Q: What does MACE-MPA-0 (machine-learned potential) give for RuNiSi4 (space group P4/mmm) (remark: doubtful: it relaxed to a cell whose proportions differ from the given one's by over 8%)?
A: The compression modulus is 168 GPa.

Task: estimate the GGA-PBE result for ZrSiCSn (space group P3m1).
Answer: E_form 0.54 eV per atom

Task: estimate the PET-MAD-S 1.6 (machine-learned potential) result for Al4As2PSb (space group No. 6) (+1.5% uniaxial strain along [001]) (remark: without LO-TO splitting).
Answer: highest optical phonon frequency at Γ 390 cm⁻¹

When GaSe (phase not stated) is measured, the band gap is 2.0 eV (approximate value).
Q: What does HSE give for GaSe (space group No. 194) (started as wurtzite)?
A: The calculated energy gap is 0.00 eV.

Task: estimate the vdW-DF2 result for Ca2F6KRb (space group No. 225).
Answer: E_form -3.87 eV per atom

Task: estimate the DFT-LDA result for Fe2PtCo (space group Pmmm) (remark: doubtful).
Answer: volume 11.5 A^3/atom

Task: estimate the CHGNet 0.3.0 (machine-learned potential) result for B2 AlIr (space group Pm-3m).
Answer: compression modulus 224 GPa

When P2SnZn (chalcopyrite, I-42d) is measured, the band gap is 1.45 eV (300 K, direct, undoped).
Task: estimate the PBE0@PBE result for chalcopyrite P2SnZn (space group No. 122) (-3% uniaxial strain along [001]).
Answer: calculated energy gap 2.27 eV

Task: estimate the GGA-PBE result for Hf2ZrSiO8 (space group Amm2).
Answer: mass density 7.417 g cm⁻³, mean nearest-neighbor separation 1.918 Å, length of lattice vector a 3.718 Å, unit-cell parameter b 6.567 Å, c-axis length 11.08 Å and ⟨d_NN⟩ (Si site, 4-fold coordination) 1.829 Å

Task: estimate the GGA-PBEsol result for LiMgO2 (space group No. 123) (at 10 GPa).
Answer: single-crystal elastic constant C44 -37.30 GPa

Task: estimate the WC result for BiFSn (space group No. 187).
Answer: volume 21.7 A^3/atom

Q: What does GGA-PBE give for Sr2TiMnO6 (space group Fm-3m) (+2.4% biaxial strain in the (001) plane)?
A: The calculated energy gap is 0.86 eV.

Task: estimate the r²SCAN result for Nb4AlN5 (space group C2/m) (-2% biaxial strain in the (100) plane).
Answer: first-shell Al bond distance (max.) 2.064 Å and strain component in the direction normal to (100) 2.358 %

Q: What does GGA-PBE give for Co2CuNi2 (space group No. 160)?
A: The net magnetization is 0.85 μB per atom.

Task: estimate the GGA-PBE result for B2 MnNi (space group No. 221) (at 10 GPa) (remark: without LO-TO splitting).
Answer: highest optical phonon frequency at Γ 270 cm⁻¹

Task: estimate the GFN1-xTB (tight binding) result for B6N5P (space group Cm) (-1.2% biaxial strain in the (001) plane).
Answer: electron effective mass m* 1.41 m_e

Q: What does GGA-PBE give for B12PbSn (space group No. 123) (at 3 GPa)?
A: The volume is 10.5 A^3/atom.

Q: What does GGA-PBEsol give for KAlTe2 (space group I4/mcm) (+2% biaxial strain in the (001) plane) (remark: without LO-TO splitting)?
A: The highest optical phonon frequency at Γ is 336 cm⁻¹.

Q: What does mBJ+SOC give for HSeY (space group No. 187)?
A: The electron effective mass m* is 0.30 m_e.

Q: What does PET-OMat-S (machine-learned potential) give for Al2As5GaIn2 (space group No. 44)?
A: The compression modulus is 57 GPa.

Experiment gives InTe (Fm-3m) a volume of 29.22 Å³/atom (diffraction).
Q: What does PBE+D3(BJ) give for InTe (space group No. 160)?
A: The volume is 35.2 A^3/atom.

Q: What does DFT-LDA give for AsGa3Sb2 (space group No. 44)?
A: The calculated energy gap is 0.00 eV.

Q: What does GGA-PBEsol give for a two-dimensional crystal of MoSeTe (+1.2% biaxial strain in its plane)?
A: The energy difference ΔE with respect to the unstrained lattice is 3.376 meV atom⁻¹ and the average in-plane stress (tensile positive) is 1.440 N/m.

Measurements on Mg0.5Zn0.5O (alloy) find a band gap of 4.5 eV (film, metastable solid solution).
Q: What does mBJ give for ordered Mg0.5Zn0.5O (space group No. 156) (-1% biaxial strain in the (0001) plane)?
A: The calculated energy gap is 3.20 eV.